First-principles data

orthorhombic Hf2ScCsO6 [#38] by MACE-MPA-0+D3(BJ) (machine-learned potential) => V/N 14.3 Å³ per atom
CaCu5-type Cu5Sr [#191] by r2SCAN meta-GGA => V/N 15.7 Å³ per atom; vs measured: volume = 16.21 Å³/atom (diffraction)
monoclinic CoSb2, ε_[100] = -2.4%, uniaxial by SevenNet-0 (machine-learned potential) => V/N 20.3 Å³ per atom
rhombohedral Be2RbBO3F2 [#155] by DFT (PBE) => V/N 13.2 Å³ per atom; vs measured: volume = 12.53 Å³/atom (293 K, diffraction)
cubic In4SbAs3 [#215] by PBE+D3 => V/N 30.8 Å³ per atom
trigonal Ge3N4 [#159], at 16 gigapascals by r2SCAN+D3(BJ) => V/N 11.4 Å³ per atom
orthorhombic Zn5S4Se [#71] by DFT (PBE) => V/N 17.2 Å³ per atom
monoclinic Cu4NiCo3 [#5], -1% biaxial strain parallel to (100) by DFT (PBEsol) => V/N 10.7 Å³ per atom
trigonal Zn5CdS5Te [#156] by Stillinger-Weber (force field) => V/N 22.0 Å³ per atom
TaMoCuAl5 [P4/mmm], -2% biaxial strain in the (001) plane by EAM (force field) => V/N 16.0 Å³ per atom
antifluorite Rb2S by r2SCAN+D3(BJ) => V/N 38.2 Å³ per atom; vs measured: volume = 37.31 Å³/atom (diffraction)
3R-GaSe, -0.75% biaxial strain parallel to (0001) by PBE+D3(BJ) => V/N 24.3 Å³ per atom; vs measured: unstrained GaSe (P63/mmc): volume = 24.13 Å³/atom (diffraction)
Cs2SnGeBr6 [P4/m] by WC => V/N 35.8 Å³ per atom
tetragonal Pb2STe [#123] by DFT (PBE) => V/N 31.6 Å³ per atom
trigonal SiGe [#156], +3.6% biaxial strain parallel to (0001) by GFN1-xTB (tight binding) => V/N 24.3 Å³ per atom
magnetite (Fe3O4) [#227], ε_[111] = +2.4%, uniaxial by CHGNet 0.3.0 (machine-learned potential) (remark: not the ground state) => V/N 11.2 Å³ per atom; vs measured: unstrained Fe3O4 (Fd-3m): volume = 10.50 Å³/atom (diffraction)